Calculations on GaCo₂YCa (Imm2) with MS1 yield a computed band gap of 0.00 eV. With QSGW, we obtain for GaSiO₃ (P3̄1m) (+1.5% shear strain between [1-100] and [0001]) a computed band gap of 7.34 eV. With HSE06, we obtain for NiV (Pm3̄m) a computed band gap of 0.00 eV. Calculations on In3GaP3Sb (Cm) (+3% uniaxial strain along [010], other dimensions held) with HSE06 yield a computed band gap of 0.33 eV. With mBEEF, we obtain for Al₄V (Im3̄m) a computed band gap of 0.00 eV. Calculations on LuAgS₂ (R3̄m) with HISS+SOC yield a computed band gap of 3.54 eV. Calculations on C₃₈H₂₂ (P2₁/c) with DD-RSH-CAM yield a computed band gap of 2.70 eV. With LDA, we obtain for ordered Ga₀.₇₅Al₀.₂₅Te₀.₂₅Se₀.₇₅ (P3m1) (+1.5% biaxial strain in the (0001) plane, other dimensions held) a computed band gap of 0.24 eV. With HSE06, we obtain for ScRbS₂ (P6₃/mmc) a computed band gap of 2.83 eV. With HSE06, we obtain for In₂AlCu₃Ag₆ (C2/m) a computed band gap of 0.00 eV. In experiments on Hf2La2O7 (amorphous), the optical gap is 5.45 eV (film, indirect, annealed at 900 C, transmittance Tauc plot). With DD-RSH-CAM+SOC, we obtain for Hf₂La₂O₇ (P2₁) a computed band gap of 7.07 eV. Calculations on Ni₃PtSr₂ (R3̄m) with r2SCAN yield a computed band gap of 0.00 eV. As measured, ZrSSe (alloy, P-3m1) has a band gap of 1.32 eV (optical absorption). With rVV10, we obtain for ZrSSe (Pmn2₁) a computed band gap of 0.65 eV. With r2SCAN, we obtain for Al₂Au₂GeO₆ (C2/m) (on the lattice of Ag2Al2GeO6) a computed band gap of 0.24 eV. In the lab, ZrS2 (P-3m1) shows a band gap of 1.82 eV. Calculations on ZrS₂ (R3̄m) with HSE06 yield a computed band gap of 1.75 eV. Calculations on AlCoTi (P6̄2m) with WC yield a computed band gap of 0.00 eV.